Computed values

PBEsol run on Ti3Si in Pm-3n, No. 223 finished: volume = 15.1 Å³ per atom
HSE12s run on ZrAuIn in P6_3mc, No. 186 finished: volume = 20.9 Å³ per atom
EAM (force field) run on Ta5Fe in P4/mmm, +2.4% biaxial strain in the (100) plane finished: volume = 16.8 Å³ per atom
rVV10 run on HfNI in P4/nmm finished: volume = 22.3 Å³ per atom
PBEsol run on ZnSiO3 (zinc metasilicate) in Pm-3m, No. 221 finished: volume = 8.6 Å³ per atom; vs measured: ZnSiO3 (C2/c): volume 11.05 Å³/atom (diffraction)
MACE-MPA-0 (machine-learned potential) run on epsilon-bismuth oxide in Pccn, No. 56, +1.5% biaxial strain parallel to (100) (remark: doubtful: it relaxed to a cell whose proportions differ from the given one's by over 8%) finished: volume = 20.8 Å³ per atom; vs measured: unstrained Bi2O3 (Pccn): volume 17.62 Å³/atom (293 K, diffraction)
PET-OMAD-S (machine-learned potential) run on MgZnSe2 in P-4m2, 4 + 4 superlattice finished: volume = 24.2 Å³ per atom
SCAN+rVV10 run on Sc2IrZn in Fm-3m finished: volume = 17.0 Å³ per atom
PBEsol+D3(BJ) run on CdGeN2 (cadmium germanium nitride) in I-42d, No. 122 finished: volume = 12.8 Å³ per atom
optB86b-vdW run on Pb3SnS4 in Amm2, No. 38, -0.8% biaxial strain parallel to (001) finished: volume = 24.9 Å³ per atom
PET-OMAD-S (machine-learned potential) run on ordered AlAs0.5Sb0.5 in Pmm2, No. 25 finished: volume = 25.8 Å³ per atom
LDA run on Sn2Ge2STe3 in Pm, No. 6 finished: volume = 26.9 Å³ per atom
SCAN run on CaPtSiGe2 in I4mm, -1.2% biaxial strain in the (110) plane finished: volume = 18.5 Å³ per atom
PBEsol run on ZrRu4Zn2Ge in P4/mmm, No. 123 finished: volume = 14.1 Å³ per atom
optB88-vdW run on 1T-HfSe2 in P-3m1, at 1 GPa finished: volume = 24.7 Å³ per atom
PET-OMAD-S (machine-learned potential) run on CaAg5 in P6/mmm, No. 191 finished: volume = 20.1 Å³ per atom
HSE06 run on AgAuIn2 in P-3m1, No. 164 finished: volume = 22.9 Å³ per atom
N12 run on PbCdSnS3 in P3m1, No. 156 finished: volume = 23.2 Å³ per atom
HSE06 run on BaSrGe2O6 in Fm-3m, No. 225 finished: volume = 11.4 Å³ per atom
r2SCAN+rVV10 run on Sn3Hg2PbS6 in P-31m, No. 162 finished: volume = 23.8 Å³ per atom
PET-OMat-S (machine-learned potential) run on K2NaLiZn2Te4 in C222, No. 21 finished: volume = 31.0 Å³ per atom
vdW-DF-cx run on LiTaIrIn in F-43m, No. 216 finished: volume = 15.8 Å³ per atom
PBEsol run on SrAuSn in P6_3/mmc, No. 194 (remark: doubtful: it relaxed to a cell whose proportions differ from the given one's by over 8%) finished: volume = 26.4 Å³ per atom; vs measured: SrAuSn (Pnma): volume 25.91 Å³/atom (diffraction)
HSE06 run on NbZn2Ga in P4/mmm, No. 123, -1.5% axial strain in the [100] direction finished: volume = 15.1 Å³ per atom